DFT results

YNiGe3 (Cmmm) was studied in PBE+D3, where its unit cell dimension a equals 4.063 Å, its b lattice parameter equals 21.507 Å and its cell parameter along the c axis equals 4.039 Å. In the lab, it shows a = 4.054, b = 21.52, c = 4.062 Å (orthorhombic SmNiGe3-type, 300 K, Cmmm setting, powder x-ray diffraction with Si reference, on the paper's own axes). SnP2S6 (R3) was studied in rev-vdW-DF2, where its unit cell dimension a equals 6.034 Å and its cell parameter along the c axis equals 19.344 Å. Experimentally, it has a = 5.999, c = 19.424 Å (layered rhombohedral R3, hexagonal setting). Within RPBE, vacancy-ordered layered perovskite cesium bismuth bromide is found to have a unit cell dimension a of 8.561 Å and a cell parameter along the c axis of 10.521 Å. In experiments on it, a = 7.972, c = 9.867 Å (X-ray diffraction). YCu2 intermetallic (Imma) was studied in revPBE+D3, where its unit cell dimension a equals 4.221 Å, its b lattice parameter equals 6.613 Å and its cell parameter along the c axis equals 7.227 Å. When it is measured, a = 4.308, b = 6.891, c = 7.303 Å (diffraction, on the paper's own axes).